DFT results

Calculations on 14H-SiC [P3m1] with PBE yield a volume of 10.5 Å^3/atom. In the lab, it shows a volume of 10.35 Å³/atom (diffraction).
With PBE, we obtain for trigonal ScLuO₃ [No. 156] a formation energy of -3.52 eV/atom.
Calculations on trigonal BeMg₃O₄ [No. 156] with MACE-MPA-0+D3(BJ) (machine-learned potential) (remark: without LO-TO splitting) yield a highest phonon wavenumber at q = 0 (without LO–TO splitting) of 916 cm⁻¹.
Calculations on monoclinic WTi₂SiO₈ [No. 6] with PBEsol yield a formation energy of -2.72 eV/atom.
With PBE+D3(BJ), we obtain for monoclinic ordered SnS₁.₂₅Te₀.₇₅ [No. 8] (+3% biaxial strain in the (100) plane) a longest center-to-vertex distance in the S coordination polyhedron of 2.725 Å and an out-of-plane strain ε⊥ for the (100) orientation of -3.225 %.
Calculations on 2H-silver nickel oxide [No. 194] with PBE yield a crystallographic density Dx of 7.045 g/cm^3, an average nearest-neighbour interatomic distance of 2.002 Å, a cell length a of 2.962 Å, a c of 12.32 Å and an average distance from the Ni site to its 6 nearest neighbors of 1.965 Å. When it is measured, a = 2.937, c = 12.237 Å (powder).
With rev-vdW-DF2, we obtain for BP [Fmm2] a volume of 16.4 Å^3/atom. Experiment gives BP (F-43m) a volume of 11.68 Å³/atom (diffraction).
With rev-vdW-DF2, we obtain for tetragonal CdTeMoO₆ [No. 113] (-3% biaxial strain in the (001) plane) a computed Eg^dir of 3.014 eV. Experimentally, unstrained CdTeMoO6 (tetragonal, P-421m) has a band gap of 3.59 eV.
With r2SCAN, we obtain for hexagonal manganese diboride [No. 191] (on the lattice of TiB2) (remark: doubtful) a minimum optical phonon frequency ω_min at the Γ point (imaginary modes negative) of 300.1 cm⁻¹.
Calculations on rhombohedral NaAuBr₂ [No. 166] with PBEsol yield an electron effective mass m* of 0.24 m₀.
With PBE, we obtain for orthorhombic ordered Sn₀.₂₅Ge₀.₇₅Te [No. 65] a computed bandgap of 0.00 eV.
Calculations on tetragonal CoNiCu [No. 107] with EAM (force field) yield an isotropic shear modulus μ (Hill approximation) of 70.79 GPa, a Hill-averaged Young's modulus of 184.6 GPa, an elastic stiffness c11 of 278.8 GPa, an elastic stiffness c12 of 64.76 GPa, an elastic stiffness c13 of 129.8 GPa and an elastic stiffness c33 of 207.6 GPa.
Calculations on ferroelectric lithium metaniobate (+4.5% shear strain between [1-100] and [0001]) with HSE06@PBE yield a computed Eg^dir of 5.354 eV. In experiments on unstrained LiNbO3 (R3c), the smallest direct gap is 3.8 eV (single crystal, optical absorption).
With PBEsol, we obtain for monoclinic MgCdCu₄Si₂Se₈ [No. 6] a cell length a of 6.503 Å, a b-axis length of 7.956 Å, a c of 6.747 Å, a crystallographic density Dx of 5.132 g/cm^3, an average nearest-neighbour interatomic distance of 2.361 Å and a β angle of the conventional unit cell of 90.00 degrees.
Calculations on WMo2 [P-3m1] (+2.4% uniaxial strain along [0001]) with r2SCAN (remark: without LO-TO splitting) yield a highest phonon wavenumber at q = 0 (without LO–TO splitting) of 243 cm⁻¹.
Calculations on rhombohedral Ag₂Cu₂Al [No. 160] (-1.6% biaxial strain in the (0001) plane) with PBEsol yield a cell length a of 2.735 Å, a c of 32.68 Å, a crystallographic density Dx of 8.699 g/cm^3, an average nearest-neighbour interatomic distance of 2.602 Å, a shortest Cu–neighbor distance in the first coordination shell of 2.509 Å and a longest center-to-vertex distance in the Cu coordination polyhedron of 2.735 Å.
Calculations on 2H-tungsten(IV) selenide with GFN1-xTB (tight binding) yield a volume of 18.8 Å^3/atom. Experiment gives WSe2 (P63/mmc) a volume of 20.15 Å³/atom (diffraction).
With PBEsol, we obtain for MgY2O4 [I4/mmm] a computed Eg^dir of 3.085 eV.
With PET-OMAD-S (machine-learned potential), we obtain for zinc-blende gallium monoarsenide [No. 216] a volume of 22.7 Å^3/atom. In experiments on GaAs (F-43m), the volume is 22.59 Å³/atom (diffraction).
With PBEsol, we obtain for rhombohedral NiAg [No. 166] (+1.5% uniaxial strain along [0001], other dimensions held) a minimum optical phonon frequency ω_min at the Γ point (imaginary modes negative) of 106.5 cm⁻¹.
Calculations on kyawthuite (BiSbO4) [C2/c] (-1% biaxial strain in the (001) plane) with HSE06@PBE yield a computed bandgap of 4.18 eV.
Calculations on tetragonal magnesium metaniobate [No. 136] with PBE (remark: doubtful: it includes the strain energy of another functional's geometry) yield a formation energy of -2.62 eV/atom. Experimentally, MgNb2O6 (Pbcn) has a formation enthalpy of -2576 kJ/mol, or -2.966 eV/atom (powder, DSC heat of reaction of MgO with Nb2O5).
Calculations on AlInGa2Sb4 [Pm] (-1.6% biaxial strain in the (001) plane) with PBE (remark: doubtful: the k-mesh, or the interpolation on it, may be too coarse) yield a mean in-plane stress (negative in compression) of -1.504 GPa.
With r2SCAN, we obtain for Ti2NiSi6 [Immm] a D(E) averaged from about 0.2 eV below to about 0.2 eV above EF of 0.506 states/eV per atom.